1. magnesite (magnesium carbonate): DFT (r2SCAN) bulk modulus 120 GPa [measured: bulk modulus = 103 GPa (magnesite)]
2. δ-MoN in P63mc: r2SCAN+rVV10 bulk modulus 367 GPa [measured: bulk modulus = 335 GPa (hexagonal delta, powder, synchrotron XRD in diamond-anvil cell)]